{"compound": "B2PN", "space_group": "P-4m2", "method": "PBE+D3", "volume [Å³/atom]": 9}
{"compound": "HfSn3Se8 (hafnium tin selenide)", "space_group": "Cmmm", "system": "at 1.5 GPa", "method": "PET-MAD-S 1.6 (machine-learned potential)", "volume [Å³/atom]": 25}
{"compound": "PbSe", "space_group": "I4/mmm", "method": "LDA", "volume [Å³/atom]": 27, "lab value": "PbSe (Fm-3m): volume 28.45 Å³/atom (120 K, diffraction)"}
{"compound": "intermetallic IrRhCu6", "space_group": "P-6m2", "system": "at 4 GPa", "method": "GGA-PBEsol", "volume [Å³/atom]": 12}
{"compound": "InGaAlP3 (indium gallium aluminum phosphide)", "space_group": "Imm2", "system": "+1.5% biaxial strain in the (001) plane", "method": "MACE-MPA-0 (machine-learned potential)", "volume [Å³/atom]": 23}
{"compound": "RuFeSi4 (ruthenium iron silicide)", "space_group": "R-3m", "method": "revPBE", "volume [Å³/atom]": 14}
{"compound": "CsKPdBr4 (cesium potassium palladium bromide)", "space_group": "Pmmm", "method": "PET-OMAD-S (machine-learned potential)", "volume [Å³/atom]": 37}
{"compound": "In5AlP6 (indium aluminum phosphide)", "space_group": "Immm", "method": "GGA-PBE", "volume [Å³/atom]": 21}